Computed values

With PBE+D3, we obtain for LiNb3O8 (space group P2_1/c, no. 14) a theoretical bandgap energy of 3.18 eV. As measured, LiNb3O8 (P21/c) has a band gap of 3.89 eV (powder, optical absorption edge).

With MS2, we obtain for calcite-type VBO3 a cell length a of 4.633 Å and a c lattice constant of 14.473 Å. As measured, it has a = 4.573, c = 14.32 Å (diffraction).

Calculations on chalcopyrite ZnSiP2 (space group I-42d) with HSE06+D3 yield a high-frequency dielectric constant of 8.84. In the lab, it shows an electronic permittivity of 9.26 (in the basal plane, 300 K, infrared reflectivity).

With vdW-DF-cx, we obtain for GaAs a modulus of elasticity in shear (isotropic) of 42.4 GPa, an aggregate Young's modulus of 105 GPa, a ν (polycrystalline) of 0.239, a C11 of 106 GPa, a C12 of 47.8 GPa and a C13 of 47.8 GPa. In experiments on it, the shear modulus is 46.6 GPa, the Young's modulus is 120.4 GPa (zincblende, isotropic polycrystal average), the Poisson's ratio is 0.24, the C11 is 119 GPa (zincblende, 300 K, recommended value) and the C12 is 53.2 GPa.

Calculations on M'-type YTaO4 with revPBE+D3 yield a cell length a of 5.120 Å, a lattice parameter b of 5.464 Å, a c lattice constant of 5.314 Å and a unit cell parameter beta of 96.56 degrees. In experiments on it, a = 5.109, c = 5.296 Å (powder, synchrotron X-ray diffraction, on the paper's own axes).

With B3LYP, we obtain for karrooite (MgTi2O5) a C33 of 260 GPa, a C44 of 77.4 GPa and a C66 of 58.8 GPa.

Calculations on zircon-type TmPO4 with vdW-DF2 yield a bulk modulus B of 142 GPa. As measured, it has a bulk modulus of 135 GPa (zircon, high-pressure powder XRD).

Calculations on Zn2GeO4 (space group R-3) with MS2 yield a V/N of 13.3 Å3/atom. Measurements on it find a volume of 13.41 Å³/atom (diffraction).

Calculations on SbSeI (space group Pnma) with r2SCAN, corrected for spin-orbit coupling yield a formation energy of -0.35 eV/atom. Experimentally, SbSeI (Pnma) has a formation enthalpy of -77.31 kJ/mol, or -0.2671 eV/atom (powder, 298 K, electromotive force).

With r2SCAN+D3, we obtain for 2-MnP4 (space group P-1) a V/N of 14.3 Å3/atom. As measured, MnP4 (P-1) has a volume of 14.61 Å³/atom (diffraction).

Calculations on bixbyite In2O3 with r2SCAN yield a formation energy of -1.85 eV/atom. Measurements on In2O3 (Ia-3) find a formation enthalpy of -221.3 kcal/mol, or -1.919 eV/atom (298 K).

Calculations on hexagonal Pd2Ge (space group P-62m) with PBE+D3 yield a net magnetic moment μ of 0.00 Bohr magnetons per atom.